DFT results

Within VASP (mBJ), GaIn<sub>3</sub>As<sub>2</sub>P<sub>2</sub> deformed to −1.2% strain is found to have a band-to-band radiative recombination coefficient B of 0.423 10⁻¹⁰ cm³/s, a log10 of the phononless electron Auger coefficient of -29.57 cm⁶/s and a height of the lowest X or L valley of 0.321 eV.

Ni10Pd2Sn3Te2 [I4mm] was studied in DFT-r2SCAN, where its enthalpy of formation equals -0.2 eV per atom.

A (0001)-oriented surface of BaLaAu<sub>2</sub>Ge<sub>2</sub> [P-3m1, #164] was studied in DFT-PBE, where its surface energy γ equals 0.7 J/m^2.

Within our DFT code (LDA), the −0.5% strained Si-terminated 3C-SiC(111) surface functionalized with ⅔ CN and ⅓ I (remark: counted from the hydrogen-terminated face) is found to have a surface stress change Δτ of -5.56 N/m.

PbHg(BO<sub>3</sub>)<sub>2</sub> [R-3, #148] was studied in r²SCAN+rVV10, where its calculated density equals 7.55 g cm⁻³, its decomposition energy (negative if stable) equals 35 meV atom⁻¹ and its energy of cohesion equals 5.06 eV per atom.

Within DFT-r2SCAN, TaAsS<sub>2</sub> [R-3m, #166] is found to have a V/N of 22 A^3/atom.

A (210)-oriented surface of IrPtSi<sub>3</sub> [Pnma, #62] was studied in DFT-r2SCAN, where its electron work function equals 4.8 eV.

ThAs<sub>3</sub>N [P2<sub>1</sub>/m, #11] was studied in DFT-r2SCAN, where its V/N equals 22 A^3/atom.

Pt5Sn [P63/mcm] was studied in DFT-r2SCAN, where its enthalpy of formation equals -0.2 eV per atom.

Within DFT-r2SCAN, Ca<sub>2</sub>Si<sub>3</sub> [Cmcm, #63] is found to have a calculated density of 2.53 g cm⁻³, a decomposition energy (negative if stable) of 17 meV atom⁻¹, an energy of cohesion of 4.12 eV per atom and an electronic density of states at the Fermi level N(E<sub>F</sub>) of 0.29 per eV per atom.

Within DFT-HSE06, Ag2SeO4 [Fd-3m] is found to have a calculated bandgap energy of 2.0 eV.

Within HSE06+D3, Na<sub>2</sub>PdCl<sub>6</sub> [R-3, #148] is found to have a calculated bandgap energy of 2.6 eV.

CuAlS2 [Pmc21] was studied in r²SCAN+rVV10, where its calculated density equals 3.53 g cm⁻³, its decomposition energy (negative if stable) equals 13 meV atom⁻¹ and its energy of cohesion equals 4.46 eV per atom. In the lab, CuAlS2 (chalcopyrite, I-42d) shows a density of 3.47 g/cm³.

Ca2TeCl2 [P-3m1] was studied in DFT-HSE06, where its calculated bandgap energy equals 3.6 eV.

Within our DFT code (r²SCAN), 10^20.18 cm⁻³ Ga-doped germanium grown at a temperature of 600 °C (remark: an upper limit) is found to have a log10 of the compensating charge concentration in cm⁻³ of 12.

Within DFT-r2SCAN, Ti4GeN3 [P63/mmc] is found to have a calculated bandgap energy of 0.0 eV.

Within HSE06+D3, MgSnI<sub>4</sub> [C2/m, #12] is found to have a calculated smallest direct gap of 2.72 eV, a calculated density of 5.03 g cm⁻³ and a decomposition energy (negative if stable) of 21 meV atom⁻¹.

Ra<sub>2</sub>Ba<sub>6</sub>Pt<sub>3</sub>P<sub>3</sub> [R3, #146] was studied in DFT-r2SCAN, where its V/N equals 34 A^3/atom.

Within optB86b-vdW, NbReSe4 [Pmn21] is found to have an enthalpy of formation of -0.6 eV per atom.

The (001) surface of ThV2Si2 [I4/mmm] was studied in DFT-r2SCAN, where its electron work function equals 2.8 eV.

Within r²SCAN+rVV10, CeSbH [P63/mmc] is found to have a V/N of 20 A^3/atom.

Within DFT-PBE, CaEu<sub>2</sub>Pt<sub>2</sub> [P-3m1, #164] is found to have a V/N of 30 A^3/atom.

Within r²SCAN+rVV10, CuGeI<sub>3</sub> [P-3m1, #164] is found to have a decomposition energy (negative if stable) of 7 meV atom⁻¹.

A (001)-oriented surface of CsScRh<sub>5</sub>As<sub>2</sub> [P4/mmm, #123] (another cut) was studied in DFT-PBE, where its surface energy γ equals 0.5 J/m^2.

The (0001) surface of ScAuSi [P-6m2] (another cut) was studied in DFT-PBE, where its surface energy γ equals 1.4 J/m^2.

KNa<sub>2</sub>CuO<sub>2</sub> [I4mm, #107] (element: Na, temperature: 600, vacancies: 2) was studied in PET-MAD, by classical dynamics (remark: an upper limit), where its log₁₀ of the sodium self-diffusion coefficient (or its upper limit) from molecular dynamics with a universal machine-learning potential at 600 K with 2% of Na sites vacant equals -6.89 cm²/s and its log σ<sub>ion</sub> (or upper bound) for Na from uMLIP MD at T = 600 K and 2% Na-site vacancy concentration equals -2.12 S/cm.

Within VASP (PBE), Pd on the Rh(100) seed (0.001 ML/s deposition at 340 K) is found to have a terrace diffusion barrier of 0.694 eV, a common logarithm of the number of islands per square centimeter of 12.44, an uncoated seed fraction at a nominal thickness of 1 ML of 20.9 % and a fraction of atoms intermixed into the seed by exchange of 0.0 %.

Within r²SCAN+D4, LiScZrTe<sub>4</sub> [P3m1, #156] is found to have a magnetic moment of 0.0 Bohr magnetons per atom.

Within DFT-r2SCAN, Rh<sub>2</sub>TlSi [Pmmn, #59] is found to have an enthalpy of formation of -0.5 eV per atom.

Within DFT-PBE, ThGa2 [I41/amd] is found to have a V/N of 22 A^3/atom. When it is measured, the volume is 21.95 Å³/atom (diffraction).

a layer of silicon 20 nm thick, doped with 7×10²⁰ cm⁻³ phosphorus on a substrate with 1×10¹⁸ cm⁻³ indium and annealed at 1250 °C for 0.005 s was studied in VASP (LDA), where its R<sub>sheet</sub> equals 191 Ω/sq and its active surface dopant concentration N<sub>s</sub> equals 43.1 10¹⁹ cm⁻³.

Cu2Re3Se6 [C2/c] was studied in DFT-HSE06, where its calculated bandgap energy equals 1.5 eV.